optB86b-vdW gives Bi2 O4 Pb1 (space group P2) a ρ_calc of 8.97 g cm⁻³ and a formation energy ΔEcp relative to the most competing phases of 39 meV per atom.
r²SCAN gives Cu6 Mn1 Ta1 (space group Fm-3m) a ρ_calc of 9.80 g cm⁻³, a formation energy ΔEcp relative to the most competing phases of 245 meV per atom, an E_coh of 4.11 eV/atom and a density of states at the Fermi level of 0.63 per eV per atom.
the study of doping limits (r²SCAN, against HSE06's band edges) gives Be3 N3 Sc1 (space group P63/mmc) a lowest Fermi level attainable by p-type doping, referenced to the VBM of 0.94 eV, an EC − EF at the n-type doping limit of -0.26 eV and a larger of the n-type and p-type doping limits of 0.94 eV.
r²SCANh predicts that Ba15Sr8EuAs16 (space group P1) has an average volume per atom of 41 Å³/atom.
r²SCAN+rVV10 predicts that Ga3 Mo4 Te11 (space group P321) has an E_form of -0.3 eV/atom.
r²SCAN+U predicts that Mn1 O4 Sb1 (space group Cmmm) has a largest site-resolved magnetic moment of 3.37 μ_B, a spontaneous magnetization of 0.00 T and a ferromagnetic stabilization energy relative to the lowest competing magnetic order of -42 meV per magnetic atom.
optB86b-vdW gives PbBi (space group Cmcm) a total magnetic moment per atom of 0.0 μB/atom.
r²SCAN predicts that Gd2MgHfO6 (space group P21/m) has an average volume per atom of 12 Å³/atom.
r²SCAN predicts that Co3 Ir1 Pd2 (space group Amm2) has a largest site-resolved magnetic moment of 2.21 μ_B, a spontaneous magnetization of 1.16 T, an absolute spin polarisation at the Fermi level of 52 % and a ferromagnetic stabilization energy relative to the lowest competing magnetic order of 150 meV per magnetic atom.
r²SCAN0 predicts that I1 Li1 Mg7 O32 S7 (space group P1) has a ρ_calc of 3.23 g cm⁻³ and a formation energy ΔEcp relative to the most competing phases of 50 meV per atom.
r²SCAN gives the (210) surface plane of Ca1 O32 S1 Sc7 V7 (space group Fmm2) a surface energy of 0.8 J/m².
r²SCAN gives Ca14 Ge17 O48 Pb1 (space group P1) a ρ_calc of 4.70 g cm⁻³ and an E_coh of 5.33 eV/atom.
r²SCAN+rVV10 predicts that Ca2 Co2 Mg1 Na2 Si2 (space group I4mm) has a calculated electronic band gap of 0.0 eV.
r²SCAN predicts that the neutral O vacancy in O6 Sc5 (space group C2/m) has a total magnetic moment difference (cell with one vacancy minus perfect cell) of 0.00 μ_B.
r²SCAN predicts that Al1 La1 N2 (space group I-42d) has a shear modulus G of 60 GPa and an elastic modulus of 157 GPa.
r²SCAN gives Co9 Hf1 Ta2 (space group R-3m) a total magnetic moment per atom of 0.6 μB/atom.
spin-polarised G0W0@HSE06 (with r²SCAN+U's spin-orbit coupling added) predicts that MnWO4 (space group P2/c) (start: HSE06) has a fundamental gap from one-shot GW on top of HSE06 including spin–orbit effects of 3.94 eV, a conduction band edge spin splitting (HSE06+G0W0 with SOC) of 0.00 eV and an energy of the lowest unoccupied d state above the CBM (G0W0 on HSE06, with SOC) of 0.00 eV.
r²SCAN predicts that Mn4NiSb4 (space group P63/mmc) has a weighted surface energy of the Wulff shape of 0.67 J/m², a fraction of the Wulff shape covered by the predominant {hkl} family of 56 %, a degree of flatness of the equilibrium particle shape of 1.31, a Wulff shape elongation of 1, an ECS sphericity of 0.93 and a formation energy at a particle size of 5 nm of -0.084 eV/atom.
HSE predicts that Cr2O3 (space group R-3c) has an average volume per atom of 10 Å³/atom. Experimentally, Cr2O3 (R-3c) has a volume of 9.64 Å³/atom (diffraction).
r²SCAN+rVV10 predicts that the (110) surface plane of Bi4 Ni1 Rh1 (space group P2/m) (no spin) has a surface energy of 0.8 J/m².
a hybrid's calculation of manganese's light (HSE06 ΔSCF on r²SCAN+U's structure, scaled to measurement) gives Ca1 O5 Si2 (space group P-1) a luminescence energy of divalent manganese of 2.3 eV.
RPBE gives the (110) surface of NbMo2O6 (space group P42/mnm) a H adsorption energy (RPBE) of -0.55 eV.
r²SCAN predicts that the (20-21) surface plane of Ga1 Pt1 (space group P63/mmc) has a work function Φ of 4.5 eV.
r²SCAN gives the (100) surface plane of B1 CeC (remark: on (100), next to C and Ce) a r²SCAN barrier height Eb for dissociative chemisorption of gaseous H2 of 0.06 eV, an energy barrier for H2 dissociation from the molecularly adsorbed state (r²SCAN) of 0.16 eV and a r²SCAN transition state energy for dissociative chemisorption of H2 of 0.06 eV.
r²SCAN0 predicts that Be1 Mg15 O16 (space group P42/mmc) has a calculated electronic band gap of 5.8 eV.
r²SCAN gives the neutral Al vacancy in Al1 B4 Ta1 (space group P6/mmm) (Al-rich) a defect formation enthalpy ΔHf of -0.5 eV.
r²SCAN+U predicts that O2 V1 (space group I4/m) has a compression modulus of 148 GPa. As measured, O2 V1 (monoclinic M1, P21/c) has a bulk modulus of 194 GPa (single crystal, 300 K, single-crystal XRD equation of state).
r²SCAN gives FePtB (space group Cmcm) (no spin) a ρ_calc of 14.01 g cm⁻³, an E_coh of 5.57 eV/atom and a density of states at the Fermi level of 0.615 per eV per atom.
r²SCAN+rVV10 gives Ca2 La1 Ni5 (space group P-3m1) (remark: the magnetic order is undecided) a largest site-resolved magnetic moment of 0.40 μ_B, a spontaneous magnetization of 0.03 T, an absolute spin polarisation at the Fermi level of 9 % and a ferromagnetic stabilization energy relative to the lowest competing magnetic order of -2 meV per magnetic atom.
r²SCAN predicts that the (02-21) surface plane of Al1 Co1 Mo4 Ti2 (space group R-3m) has a surface energy of 2.7 J/m².
r²SCAN+U gives As2 O7 W1 (space group P3) an E_form of -1.6 eV/atom.
r²SCAN+rVV10 gives In1 Pt1 Te1 (space group Pbca) a compression modulus of 102 GPa.